DFT results

HSE06 predicts that a Cu substitutional on Ca in powellite (CaMoO4) (1 in 4) (remark: doubtful) has a computed widest gap near the Fermi level of 3.363 eV. In the lab, undoped CaMoO4 (I41/a) shows a band gap of 3.87 eV (powder, optical band gap). MS0 predicts that Sb substituting for Se (site 3 of 3) in W2Se3Te (P-6m2) (1 in 18) has a computed widest gap near the Fermi level of 0.535 eV and a computed gap between filled and empty levels of 0.000 eV. HSE06 gives 15R-SZn a computed widest gap near the Fermi level of 3.451 eV and a computed gap between filled and empty levels of 3.451 eV. In the lab, SZn (β (cubic)) shows a band gap of 3.6 eV (direct). HSE06 predicts that Sb substituting for Sn in TlSnGaF6 (P3) (1 in 6) (remark: doubtful: the run may have ended in a false, metastable or unconverged electronic or spin state) has a computed widest gap near the Fermi level of 3.829 eV and a computed gap between filled and empty levels of 0.000 eV. HSE06 predicts that Al2BaO7Sb2 (R32) has a computed widest gap near the Fermi level of 4.476 eV and a computed gap between filled and empty levels of 4.476 eV. PBEsol gives a neutral Nb vacancy (site 2 of 3) in ordered Ta0.5Nb1.5O5 (P1) (28-atom cell) a computed widest gap near the Fermi level of 1.308 eV and a computed gap between filled and empty levels of 1.308 eV. evGW0@PBEsol gives NaBa4B3N6 (Im-3m) a computed widest gap near the Fermi level of 3.293 eV and a computed gap between filled and empty levels of 3.293 eV. r2SCAN+D3(BJ) gives MgO4SnZn2 (Cm) a computed widest gap near the Fermi level of 1.748 eV and a computed gap between filled and empty levels of 1.748 eV. r2SCAN+D3(BJ) predicts that Sr4Te3 (R-3m) has a computed widest gap near the Fermi level of 0.742 eV and a computed gap between filled and empty levels of 0.000 eV. vdW-DF2 predicts that a F substitutional on O (site 1 of 2) in Bi2CdO6Pb (R3) (1 in 24) (remark: doubtful: the cells may differ in a second way, such as a distortion that only some of them made, so their differences needn't come from the stated change) has a computed widest gap near the Fermi level of 0.959 eV and a computed gap between filled and empty levels of 0.228 eV. HSE06 gives a B substitutional on C (2-fold site) in C4CuK3N4 (R3c) (1 in 8) a computed widest gap near the Fermi level of 3.425 eV, a computed gap between filled and empty levels of 2.010 eV, a net spin moment of the cell of 1 μB and a largest spin moment on one atom of 0.229 μB. HSE06 gives rock-salt InN (Fm-3m) a computed widest gap near the Fermi level of 1.109 eV and a computed gap between filled and empty levels of 1.109 eV. As measured, InN (P63mc) has a band gap of 0.7 eV (approximate). PBEsol predicts that a neutral Sc vacancy (site 1 of 2) in ScInGaN3 (P3m1) (36-atom cell) (remark: doubtful: the moment doesn't fit the electron count, so bands are partly filled on this k-mesh) has a computed widest gap near the Fermi level of 0.595 eV and a computed gap between filled and empty levels of 0.000 eV. HSE06 predicts that a neutral Na vacancy (8-fold site) in Na2PtTe2 (Cmc21) (30-atom cell) has a computed widest gap near the Fermi level of 1.308 eV and a computed gap between filled and empty levels of 0.000 eV. HSE06 gives a Hg substitutional on In (next to 1 As and 3 P) in AsGaIn2P2 (Cm) (1 in 12) a computed widest gap near the Fermi level of 1.008 eV and a computed gap between filled and empty levels of 0.000 eV. PBE0 predicts that Hg7STe6 (I-4m2) has a computed widest gap near the Fermi level of 0.400 eV and a computed gap between filled and empty levels of 0.400 eV.